Simulation summary

ZnRe₂N₄ [Pnnm, no. 58] by r2SCAN meta-GGA -> net spin moment 0.00 μ_B/atom
HfTi2Mo3C6 [P6322] by r2SCAN meta-GGA -> density 8.38 g/cc, signed distance to the hull of all other phases (positive above) 14 meV/atom, E_coh 7.15 eV/atom, electronic DOS g(E_F) 0.05 per eV per atom
BiVO₃ [P2₁/c, no. 14] by r2SCAN+U -> formation energy from the elements -1.93 eV/atom
Bi12Se19 [R-3m] by r2SCAN+rVV10 -> formation energy from the elements -0.38 eV/atom
LaMg₈ [I4/mmm, no. 139], (001) slab by r2SCAN meta-GGA -> surface energy 0.81 J m⁻²
SrLaPd₂As₂O₂ [P4mm, no. 99] by r2SCAN meta-GGA -> formation energy from the elements -1.84 eV/atom
NiRhCu₂ZnAl₃ [R3m, no. 160] by HSEsol -> computed E_g 0.00 eV
La₂NiCu₂ [C2/m, no. 12] by r2SCAN meta-GGA -> formation energy from the elements -0.22 eV/atom
HfMoC₂ [R3m, no. 160], isolated O solute atom by r2SCAN meta-GGA -> E_sol(O_C) -2.62 eV, C-site substitutional solution enthalpy of O at solute saturation 2.10 eV, volume change per O atom substituting for C 0.9 Å^3
CsFe6Co14As6 [P-3m1] by r2SCAN meta-GGA -> bulk modulus 119 GPa
LaAl₃ (lanthanum trialuminide) [Cmcm, no. 63], (110) slab by r2SCAN meta-GGA -> surface energy 1.08 J m⁻²
Sr₂ZnGe₃(PO₄)₆ [P1, no. 1] by r2SCAN meta-GGA -> bulk modulus 70 GPa
Zr3Ti6SbO20 [P2] by r2SCAN meta-GGA -> formation energy from the elements -3.24 eV/atom
Mg₁₃Cd₇Zn₁₄SnSe₃₅ [P1, no. 1] by HSEsol -> formation energy from the elements -1.00 eV/atom
Bi2Se3 [P-3c1] by vdW-DF3-opt2 -> formation energy from the elements -0.36 eV/atom; vs experimental value: Bi2Se3 (R-3m): formation enthalpy -140.2 kJ/mol (298 K)
K₂Ba₅Mg₃H₁₈ [R3̄m, no. 166] by an estimate of Ce³⁺'s light (r2SCAN+U ΔSCF and a learned potential's force constants, scaled to measurement) -> estimated Ce³⁺ 5d→4f emission energy 1.84 eV
BiB3O6 [Pca21] by r2SCAN meta-GGA -> average volume per atom 8.8 Å3/atom; vs experimental value: BiB3O6 (C2): volume 11.13 Å³/atom (diffraction)
Pd₉Zn₉Si₂ [P2₁/c, no. 14] by r2SCAN meta-GGA -> formation energy from the elements -0.50 eV/atom
BaCO3 [R3m], (01-15) surface by r2SCAN+rVV10 -> surface energy 0.63 J m⁻²
TlGaTe2 [I4/mcm], (100) surface by r2SCAN+rVV10 -> surface energy 0.32 J m⁻²
V₂Cd₂C [P3̄m1, no. 164], (0001) slab by the study of adsorption in HSE06+D4 (starting from r2SCAN's structures) -> E_ads(O) from HSE06+D4 1.78 eV
ZrTc₂ [Fd3̄m, no. 227] by r2SCAN meta-GGA -> formation energy from the elements -0.33 eV/atom
CoGeTeO₆ [P4̄2₁m, no. 113] by r2SCAN+U -> net spin moment 0.00 μ_B/atom
Li2B6O9F2 [Cc], (13-1) surface by r2SCAN meta-GGA (remark: perhaps lowered by a distortion) -> surface energy 0.62 J m⁻²
InGa3Se5 [P1] by r2SCAN meta-GGA -> formation energy from the elements -0.67 eV/atom
Ac3BC2N [Cmcm], (010) surface by r2SCAN meta-GGA -> surface energy 0.61 J m⁻²
Rb₂Ba₃Mo₃Re₂O₂₀ [I4̄, no. 82] by r2SCAN meta-GGA -> Wulff-shape surface energy Σγ_hkl A_hkl/ΣA_hkl 0.18 J m⁻², proportion of the equilibrium particle surface occupied by the dominant facet type 66 %, equilibrium morphology flatness 4.48, Wulff shape elongation 1, formation energy at a particle size of 5 nm -2.418 eV/atom
rock-salt LaO [Fm-3m], (311) surface by r2SCAN meta-GGA -> work function Φ 2.44 eV
Ti₂Sn₂WMoO₁₄ [P1̄, no. 2] by G0W0 from r2SCAN -> computed G0W0 band gap 3.30 eV
ZnB2O4 [I-4] by HSE06 hybrid DFT -> computed direct band gap 7.41 eV
CsBa₆Zr₇O₂₁ [R3̄, no. 148] by r2SCAN meta-GGA -> density 6.12 g/cc, signed distance to the hull of all other phases (positive above) 29 meV/atom, E_coh 6.64 eV/atom, electronic DOS g(E_F) 0.33 per eV per atom
PtHfO₄ [Cmmm, no. 65], (010) slab, on: cation by r2SCAN meta-GGA (remark: with the H2O split) -> adsorption energy of H₂O at a cation site -1.64 eV, H₂O adsorption energy minus NH₃ adsorption energy on a metal/metalloid cation -0.16 eV